{"formula": "Au", "sg": "Im-3m", "xc": "revTPSS", "average volume per atom [Å3/atom]": 17.1, "measured": "Au (Fm-3m): volume 16.88 Å³/atom (293 K, diffraction)"}
{"formula": "CuInCl4", "sg": "P2/m", "case": "under 8 GPa", "xc": "PET-OMAD-S+D3(BJ) (machine-learned potential)", "average volume per atom [Å3/atom]": 17.9}